## Cs2TiBr5I (I4mm), +1% biaxial strain in the (110) plane
DFT-HSE06 results
computed band gap: 2.33 eV

## InGa3PAs3 (R3m), +3% uniaxial strain along [1-100]
GFN1-xTB (tight binding) results
energy relative to the unstrained cell: 5.069 meV/atom
uniaxial stress, positive in tension: 2.279 GPa

## Pt8PdAu3 (C2/m)
MACE-MPA-0 (machine-learned potential) results
energy of formation: 0.03 eV/atom

## cubic cerium(IV) oxide
r2SCAN0+SOC results
computed smallest direct gap: 4.651 eV
experiment: smallest direct gap = 3.27 eV (cubic fluorite, powder, UV-vis absorption)

## CoPt4 (I4/m)
DFT-r2SCAN results
volume: 14.7 Å³/atom

## MgRhPtAu (Pmmm)
DFT-HSE06 results
transverse speed of sound in a polycrystal: 2.098 km/s
elastic Debye temperature: 281.8 K

## GaNiRuSc (F-43m, No. 216), lattice fixed to that of ScRuNiAl
DFT-PBEsol results
remark: without LO-TO splitting
top optical phonon: 265 cm-1

## RuZr<sub>2</sub>Si<sub>2</sub> (Immm, No. 71)
DFT-HSE06 results
volume: 16.5 Å³/atom

## AgRh<sub>2</sub>MgB (P4/mmm, No. 123)
DFT-HSE06 results
volume: 14.1 Å³/atom

## WRb<sub>3</sub>O<sub>3</sub>F<sub>3</sub> (R3, No. 146), lattice fixed to that of K<sub>3</sub>WO<sub>3</sub>F<sub>3</sub>
DFT-HSE06 results
computed smallest direct gap: 6.380 eV

## Sr2TiPbO6 (C2/m)
DFT-HSE06 results
mean distance from the Pb site to its 6 nearest neighbours: 2.140 Å

## Al<sub>2</sub>CdSe<sub>3</sub>Te (P1, No. 1)
BEEF-vdW results
mean electron mass: 0.18 m_e